Simulation summary

r2SCAN+rVV10 run on Ru3Ge [P63/mmc] finished: calculated bandgap = 0.00 eV
Stillinger-Weber (force field) run on tetragonal ordered HgS0.5Se0.25Te0.25 [I-42m] finished: Hill shear modulus = 19.58 GPa, E_VRH = 52.63 GPa, elastic modulus C11 = 76.08 GPa, elastic modulus C12 = 46.57 GPa, elastic modulus C13 = 46.61 GPa, elastic modulus C33 = 75.21 GPa
rev-vdW-DF2 run on rhombohedral LuFe2O4 [R-3m] finished: magnetic moment per atom = 1.29 μB per atom; vs lab value: saturation moment per atom = 0.4143 μB (charge-ordered layered rhombohedral-derived, magnetisation)
PET-OMat-S (machine-learned potential) run on tetragonal CdPb4Se5 [I4/mmm] finished: elastic modulus C44 = 12.04 GPa, VRH Poisson's ratio = 0.277, vL (polycrystal) = 3.033 km s⁻¹, polycrystalline transverse sound velocity = 1.685 km s⁻¹, Debye temperature ΘD from the average sound velocity = 182.1 K
LDA run on triclinic C9H5F3MoO3 [P1], P = 8 GPa (remark: doubtful) finished: directional harmonic mean hole mass ⟨1/mh*⟩⁻¹ = 4.579 m_e
SOGGA run on orthorhombic TaCr2Co5 [Cmmm] finished: calculated bandgap = 0.00 eV
GGA-PBEsol run on ZnAl2B6 [P63/mmc] finished: formation energy = 0.04 eV/atom
HSE run on tetragonal Ti5W4Al [P4/mmm] finished: formation energy = 0.01 eV/atom
MS1 run on ScMnAu2 [P4/mmm] (remark: not the ground state) finished: magnetic moment per atom = 1.05 μB per atom
HSE run on tetragonal CuGaBr4 [I-4] finished: calculated Eg (direct) = 3.504 eV, Hill shear modulus = 4.97 GPa, E_VRH = 11.20 GPa, elastic modulus C11 = 10.90 GPa, elastic modulus C12 = 0.65 GPa, elastic modulus C13 = 3.30 GPa
QSGW run on orthorhombic elemental fluorine (F) [Cmce] finished: calculated Eg (direct) = 12.28 eV
B3PW91 run on rhombohedral TiPt2S6 [R-3], P = 1.5 GPa finished: calculated Eg (direct) = 2.078 eV
HSE run on tetragonal V8Pt [I4/mmm] finished: near-Fermi-level density of states (DOS, window half-width ≈ 0.2 eV) = 0.718 states/eV per atom
rVV10 run on C2N2Te3 [Pnma] (remark: doubtful) finished: directional harmonic mean hole mass ⟨1/mh*⟩⁻¹ = 0.725 m_e
HSE06+D3 run on rhombohedral boron monoselenide (BSe) [R-3m], P = 3 GPa finished: average electron effective mass = 0.32 m_e
r2SCAN-L run on Ti3NbCo2 [P4/mmm] finished: formation energy = -0.22 eV/atom
PET-OMat-S (machine-learned potential) run on NaIn4I5 [R-3m], +1.2% biaxial strain in the (0001) plane finished: energy relative to the unstrained structure = 0.482 meV per atom, mean in-plane normal stress in the tension-positive convention = 0.147 GPa
PET-OMat-S (machine-learned potential) run on tetragonal TiRu2RhAl2 [P4mm] finished: elastic modulus C44 = 89.47 GPa, VRH Poisson's ratio = 0.280, vL (polycrystal) = 6.371 km s⁻¹, polycrystalline transverse sound velocity = 3.520 km s⁻¹, Debye temperature ΘD from the average sound velocity = 484.9 K
PBEsol+DMFT run on Hf2FeCo2 [Immm] finished: maximum dynamically screened moment of a d shell in the paramagnetic state = 1.460 μ_B, largest equal-time local magnetic moment of any d shell = 2.159 μ_B
r²SCAN run on monoclinic AlCu7 [P2/m] finished: calculated bandgap = 0.00 eV
r²SCAN run on orthorhombic ordered Ga0.75Al0.25P0.75As0.25 [Pmm2] finished: polycrystalline transverse sound velocity = 3.675 km s⁻¹, Debye temperature ΘD from the average sound velocity = 440.4 K
r²SCAN run on UPdAs2 [P4/nmm] (remark: doubtful) finished: formation energy = -0.81 eV/atom
r²SCAN run on monoclinic Na6CdSn2 [C2/m] finished: formation energy = -0.24 eV/atom
r2SCAN+SOC run on rhombohedral Na3InCl6 [R3], P = 2 GPa finished: cell volume per atom = 23.3 Å³/atom